First-principles data

DD-r2SCANH predicts that Sb_Ag in silver aluminum sulfide (AgAlS2) [P3m1, trigonal] (substituted fraction x = 1/9) (remark: doubtful) has a calculated largest spacing between adjacent energy levels near the Fermi level of 1.030 eV. Measurements on undoped AgAlS2 (I-42d) find a band gap of 3.13 eV (single crystal, room-temperature gap).
SG4 predicts that a (110) surface slab of PdCu4Zn5 (with a thickness of about 8 Å) (remark: doubtful) has a density of states N(E) averaged over approximately EF ± 0.2 eV of 0.414 states/eV per atom.
HSE06 predicts that Sc_Al in Pb2AlTaO6 [Fm-3m, cubic] (substituted fraction x = 1/4) (remark: doubtful) has a calculated largest spacing between adjacent energy levels near the Fermi level of 3.903 eV and a calculated energy gap between occupied and unoccupied states of 3.903 eV.
PBEsol predicts that As substituting for Se (next to 3 Cr and 1 In) in InCr4CoSe8 [I-4m2] (1 in 16) has a lattice constant a of 7.357 Å, a c of 10.42 Å, an average distance from the dopant site to its 4 nearest neighbors of 2.489 Å and a relative change in volume per atom of -0.804 %.
PBEsol predicts that Au2SnSb [R-3m, rhombohedral] has a heat of formation of -0.10 eV/atom.
r²SCAN gives BaPdP [P63/mmc, hexagonal] a lattice constant a of 4.211 Å, a c of 9.537 Å, a mass density of 6.229 g/cm^3, a mean nearest-neighbour distance of 2.756 Å and a separation of the closest pair of atoms of 2.431 Å.
HSE06 gives MoSn2O6(001) surface [P42/mnm, tetragonal] (thickness t = 19.4 Å) a VBM depth below vacuum of 4.61 eV.
PET-MAD-S 1.6 (machine-learned potential) predicts that neutral Va_Zn in HfRhPtZn [I-4m2, tetragonal] (32-atom supercell, referenced to the pure elements) has an E_f of 1.54 eV.